When Cu2O (copper(I) oxide) (No. 224) is calculated with r2SCAN, the G-modulus is 7 GPa and the Young's modulus (Y) is 22 GPa. In experiments on Cu2O (Pn-3m), the shear modulus is 10.3 GPa (Cu2O type, 293 K, Hill average from single-crystal elastic constants, ultrasonic pulse) and the Young's modulus is 30.1 GPa.